Simulation summary

Hf3SiO8 (C2/m, #12)
functional: PBE0@PBE
computed direct band gap: 5.380 eV

ordered Zr0.75Hf0.25O2 (Pmm2, #25), +3% axial strain in the [001] direction
functional: DFT (r2SCAN)
unit cell dimension a: 3.583 Å
b lattice parameter: 7.162 Å
cell length c: 5.369 Å
ρ_calc: 6.992 g/cm3
average nearest-neighbor distance ⟨d_NN⟩: 2.056 Å
shortest O–X distance (X in the first shell): 2.046 Å

VNb4Ta3N8 (Cm, #8), +1.2% (001) biaxial strain
functional: DFT (r2SCAN)
first-shell Ta bond distance (max.): 2.244 Å
lattice strain Δd/d_0 of the (001) planes: -0.506 %

Ca3In (Fm-3m), +1.5% biaxial strain in the (111) plane, other dimensions held
functional: DFT (PBE)
density of states within about 0.2 eV of the Fermi energy: 0.660 states/eV per atom
mean Fermi velocity ⟨v_F⟩: 4.540 10⁵ m/s
strain energy per atom: 3.249 meV atom⁻¹
direction-averaged in-plane stress σ_ip (positive for tension): 0.982 GPa

GeSc2SeTe3 (R3m, #160)
functional: rVV10
density of states within about 0.2 eV of the Fermi energy: 0.933 states/eV per atom

TiBaTe3 (P6_3/mmc, #194), -2% (0001) biaxial strain
functional: DFT (PBE)
average volume per atom: 31.5 Å³/atom

ordered Sc0.6Ga0.4N (I4/mmm, #139)
functional: PET-OMAD-S (machine-learned potential)
formation energy from the elements: -1.31 eV atom⁻¹

MoHfN2 (P-6m2, #187)
functional: optB88-vdW
average volume per atom: 10.9 Å³/atom

YGaO3 (R-3c), on the lattice of YAlO3
functional: DFT (PBE)
remark: without LO-TO splitting
top zone-centre optical mode: 788 1/cm

In4P3As (Amm2), +2% uniaxial strain along [001], other dimensions held
functional: GFN1-xTB (tight binding)
strain energy per atom: 2.750 meV atom⁻¹
stress along the uniaxial loading direction (positive for tension): 1.629 GPa

ordered W0.5Mo0.5S2, two-dimensional crystal, in-plane uniaxial ε = +3%, ⊥ shortest lattice translation
functional: PET-OMat-S (machine-learned potential)
strain energy per atom: 9.324 meV atom⁻¹
in-plane uniaxial stress (+ tensile, − compressive): 3.384 N/m

ordered KCl0.75Br0.25 (R-3m, #166)
functional: DFT (PBEsol)
unit cell dimension a: 4.466 Å
cell length c: 43.83 Å
ρ_calc: 2.254 g/cm3
average nearest-neighbor distance ⟨d_NN⟩: 3.147 Å
shortest K–X distance (X in the first shell): 3.134 Å
first-shell K bond distance (max.): 3.239 Å

NbHf3N4 (C2/m, #12), -2.4% (010) biaxial strain
functional: DFT (PBE)
density of states within about 0.2 eV of the Fermi energy: 0.326 states/eV per atom
strain energy per atom: 22.82 meV atom⁻¹
direction-averaged in-plane stress σ_ip (positive for tension): -13.44 GPa

Cu
functional: DFT (PBEsol)
unit cell dimension a: 3.554 Å
ρ_calc: 9.403 g/cm3
average nearest-neighbor distance ⟨d_NN⟩: 2.513 Å
experimental value: a = 3.615 Å (polycrystal, electropolished, commercial-purity copper M1, X-ray diffraction), density 8900 kg/m³ (300 K)

SnZrBa2O6 (P4/mmm, #123), +1.2% (110) biaxial strain
functional: HSE06@PBE
computed direct band gap: 5.229 eV
experimental value: unstrained BaZr0.5Sn0.5O3 (alloy, Pm-3m): band gap 4.2 eV (UV-vis diffuse reflectance at room temperature)

Zn3SnO4 (C2/m, #12)
functional: SevenNet-l3i5 (machine-learned potential)
formation energy from the elements: -1.12 eV atom⁻¹

GeSiO4 (R-3m)
functional: SevenNet-0+D3(BJ) (machine-learned potential)
formation energy from the elements: -2.14 eV atom⁻¹

InGe (F-43m, #216)
functional: DFT (PBEsol)
average volume per atom: 28.6 Å³/atom

Zr2Si3C3Sn2 (R3m, #160)
functional: DFT (LDA)
formation energy from the elements: 0.21 eV atom⁻¹

PbHfLaNaO6 (F-43m, #216)
functional: DFT (r2SCAN)
remark: doubtful
harmonic mean of the directional hole effective masses: 1.474 m_e

NaCl-type LiBr
functional: DFT (PBEsol)
computed band gap: 4.99 eV
experimental value: band gap 7.95 eV (NaCl structure)

H4AsF (P63mc)
functional: DFT (PBE)
static k value: 2.3

AgNaCl2 (P4/mmm, #123)
functional: LDA+SOC
electron band mass: 0.28 m_e

Ga2MgS2Se2 (C2, #5), +2.25% biaxial strain parallel to (001), zero out-of-plane strain
functional: DFT (PBEsol)
average nearest-neighbor distance ⟨d_NN⟩: 2.366 Å
shortest Ga–X distance (X in the first shell): 2.305 Å
first-shell Ga bond distance (max.): 2.425 Å